Calculated properties

## orthorhombic Pb2CdAs2 (#36)
rev-vdW-DF2 results
calculated band gap: 0.40 eV

## Ag3CuNi2Sn2 (Pm), +6.75% shear strain between [100] and [010]
PBE results
calculated band gap: 0.00 eV

## ZrTiO4 (Pmma), +1.5% uniaxial strain along [010]
r2SCAN results
calculated band gap: 2.54 eV
measured: unstrained ZrTiO4 (alloy, Pbcn): band gap 3.65 eV (diffuse reflectance at room temperature)

## tetragonal MgZnSi2As4 (#82), -3.6% uniaxial strain along [110]
r2SCAN+rVV10 results
calculated band gap: 1.38 eV